We ran HSE03 on LaZnAl2Sn (space group I4mm) and found that its calculated electronic band gap is 0.0 eV.
When SnAsS3 (space group C2/m) is calculated with LDA (VWN), the calculated electronic band gap is 1.0 eV.
We ran M06 on ScCr2AlO6 (space group R3) (+1.6% uniaxial strain along [0001]) and found that its calculated electronic band gap is 4.3 eV.
We ran DFT (PBEsol) on Pd5Cu4 (space group I4/mmm) (-2% biaxial strain in the (100) plane) and found that its calculated electronic band gap is 0.0 eV.
When Y2ScIrAl3Sn2 (space group Amm2) (on the lattice of Y2ScIrGa3Sn2) is calculated with MS-PBEl, the calculated electronic band gap is 0.0 eV.
We ran HSE06+D3(BJ) on TiSe2 (space group P63mc) (biaxially strained by -1% in the (0001) plane) and found that its calculated electronic band gap is 0.0 eV. In experiments on unstrained TiSe2 (1T, normal state (1x1x1), P-3m1), the band gap is 0.08 eV (300 K, ARPES).
We ran hybrid DFT (HSE06) on Fe2Rh8Zn2SnPb3 (space group I4/mmm) (-0.8% uniaxial strain parallel to [001]) and found that its calculated electronic band gap is 0.0 eV.
We ran DFT (r2SCAN) on Hf5Ga2C3 (space group R-3m) ((10-10) in-plane biaxial strain of +1.6%, no out-of-plane cell relaxation) and found that its calculated electronic band gap is 0.0 eV.
We ran r2SCAN+rVV10 on Ta4Cu (space group I4/m) and found that its calculated electronic band gap is 0.0 eV.
When Cu2ZnGeSTe3 (space group Cm) ((001) in-plane biaxial strain of +2.4%, no out-of-plane cell relaxation) is calculated with hybrid DFT (HSE06) (remark: doubtful), the calculated electronic band gap is 0.4 eV.
When K3Na2AuO2Te (space group P-4m2) is calculated with hybrid DFT (HSE06), the calculated electronic band gap is 2.7 eV.
When Cs2LiAlH6 (space group Fm-3m) is calculated with hybrid DFT (HSE06), the calculated electronic band gap is 3.1 eV.
We ran MS-PBEl on InGa5P2As4 (space group Pm) and found that its calculated electronic band gap is 0.7 eV.
When CsCl-type ScP is calculated with hybrid DFT (HSE06), the calculated electronic band gap is 0.0 eV. Measurements on ScP (Fm-3m) find a band gap of 1.1 eV.
We ran rev-vdW-DF2 on In3B3N4As2 (space group Amm2) (in the unit cell of Ga3B3N4As2) and found that its calculated electronic band gap is 0.0 eV.
We ran evGW0@r2SCAN on Ga4TaNb3O16 (space group C2) and found that its calculated electronic band gap is 5.2 eV.